DFT results

DFT-r2SCAN gives scandium beryllium carbide (Sc2Be4C5) (P-3m1, no. 164) (non-spin-polarized) a mean atomic volume of 9.5 Å3/atom.
r2SCAN+U gives alpha-VO(SO4) a mean atomic volume of 11.3 Å3/atom. Measurements on it find a volume of 11.48 Å³/atom (diffraction).